DFT-HSE06 gives Cs5AgCl4 [I4/mmm] (lattice fixed to that of Cs5AgBr4) a computed direct band gap of 1.976 eV.
Measurements on unstrained Bi2O3 (P-421c) find a volume of 16.91 Å³/atom (diffraction). CHGNet 0.3.0 (machine-learned potential) predicts that HP-Bi2O3 (+0.8% (10-10) biaxial strain) has an atomic volume of 17.1 Å3/atom.
Experimentally, GeO2 (rutile-type, P42/mnm) has a highest zone-centre phonon of 873 cm⁻¹ (300 K, micro-Raman spectroscopy). DFT-PBEsol predicts that GeO2 [Ama2] (remark: without LO-TO splitting) has a highest optical phonon frequency at Γ of 915 cm⁻¹.
DFT-HSE06 predicts that WRu2 [P-1] has a bulk elastic modulus of 326 GPa.
When ZrO2 (monoclinic, P21/c) is measured, the thermal conductivity is 7.1 W/(m K) (ceramic, 298 K, undoped). DFT-r2SCAN predicts that monoclinic ZrO2 (pressure: 15 GPa) has a lowest zone-center optical phonon frequency (negative if imaginary) of 192.5 cm⁻¹, a κl,avg (300 K) of 17.98 W/mK and an average κL at 300 K (isotopically pure) of 18.25 W/mK.
HSE12s gives In4NPAs2 [P-42m] a ΘD (elastic) of 286.5 K.
r2SCAN-L predicts that K3Na6As2P [Immm] (+3% (010) biaxial strain) has a computed VBM–CBM gap of 0.87 eV.
DFT-HSE06 gives Pb5STe4 [R-3m] a computed direct band gap of 1.077 eV.
DFT-r2SCAN predicts that ordered CdS0.2Se0.6Te0.2 [R3m] has a harmonic average of the effective mass of holes over crystal directions of 0.289 m0.
DFT-r2SCAN gives ordered SrS0.5Se0.5 [R-3m] a mass per unit volume of 4.064 g cm⁻³, an avg. NN distance rNN of 3.064 angstrom, a cell parameter a of 4.355 angstrom, a c of 21.36 angstrom and a minimum distance from Sr to any other atom of 3.047 angstrom.
DFT-PBEsol gives SrCaPI [R3m] an atomic volume of 31.0 Å3/atom.
r2SCAN+D4 predicts that LaSeO3H [P21/m] has a ΔEf of -1.67 eV atom⁻¹.
SCAN+rVV10 predicts that Sr2NbO4 [I4/mmm] has a ΔEf of -3.15 eV atom⁻¹.
DFT-PBEsol predicts that Lu2AgP2O [C2/m] has a ΔEf of -1.63 eV atom⁻¹.
DFT-PBEsol gives K2LiTlCl6 [Fm-3m] an atomic volume of 26.1 Å3/atom.
r2SCAN+rVV10 predicts that Cu2InAuSn2 [P-4m2] has a DOS near EF (about ±0.2 eV) of 0.338 states/eV per atom.
r2SCAN+D4 predicts that ordered Hg0.4Mg0.6S0.8Se0.2 [R3m] has a harmonic average of the effective mass of holes over crystal directions of 0.318 m0.
DFT-r2SCAN gives Ta4Cr [R-3m] an atomic volume of 16.7 Å3/atom.
PET-MAD-S 1.6 (machine-learned potential) predicts that ThSiSe [I4/mmm] has an atomic volume of 23.8 Å3/atom.
TPSS predicts that TaNbV [Imma] (remark: doubtful: it includes the strain energy of another functional's geometry) has a ΔE_mix vs. Fd-3m TaV2 and Fd-3m TaNb2 of 29.47 meV/atom.
MACE-MPA-0 (machine-learned potential) predicts that V6AlGe [Pm-3] has an atomic volume of 13.5 Å3/atom.
DFT-r2SCAN predicts that HfZrSiP [R3m] has a mass per unit volume of 7.127 g cm⁻³, an avg. NN distance rNN of 2.636 angstrom, a cell parameter a of 3.722 angstrom, a c of 19.16 angstrom and an average distance from the Si site to its 6 nearest neighbors of 2.741 angstrom.
r2SCAN+SOC gives Ti2TaGeSi5 [C2] a ΔEf of -0.47 eV atom⁻¹.
sX-LDA gives Ba4CoCuO6 [C2/m] (remark: doubtful) a net spin moment of 0.17 μB/atom.